Calculated properties

AlGa5N5As (P-6m2, hexagonal)
functional: LDA
computed bandgap energy: 0.00 eV

Zr2Sn2S5Se3 (P3m1, trigonal), P = 2 GPa
functional: r²SCAN+D3(BJ)
computed bandgap energy: 0.79 eV

wurtzite manganese monotelluride (P63mc, hexagonal), (10-10) biaxial strain, ε = -1%
functional: PBEsol
remark: not the ground state
computed bandgap energy: 0.00 eV
measured: MnTe (P63mc): band gap 2.5 eV (film, 100 nm, Tauc plot from transmittance and reflectance)

Al3Sb2As (Cmcm, orthorhombic), under uniaxial strain of +1.2% in the [001] direction
functional: HSE06
computed bandgap energy: 0.00 eV

Cu3O2 (R-3m)
functional: HSE06
computed bandgap energy: 0.00 eV

Sc4Co2NiZn (R-3m, rhombohedral)
functional: HSE03
computed bandgap energy: 0.00 eV

Sc4GeTe3 (Pm-3m, cubic)
functional: WC
computed bandgap energy: 0.00 eV

Ga2SiSe (I-42d, tetragonal), strained +4.5% in shear between [100] and [001]
functional: HLE16
computed bandgap energy: 1.24 eV

Mg2RuH6 (Fm-3m, cubic), P = 6 GPa
functional: DD-RSH-CAM
remark: doubtful: the step to a band edge, which was taken from another method's bands, may not hold here
computed bandgap energy: 5.23 eV

U2Ni3Al (P63/mmc, hexagonal), under uniaxial strain of +0.8% in the [11-20] direction
functional: LDA
computed bandgap energy: 0.00 eV

ordered Hf0.75Zr0.25S2 (C2/m, monoclinic)
functional: vdW-DF-cx
computed bandgap energy: 0.93 eV

YGe3 (Cmcm, orthorhombic), (100) biaxial strain, ε = +2%
functional: HSE12s
computed bandgap energy: 0.00 eV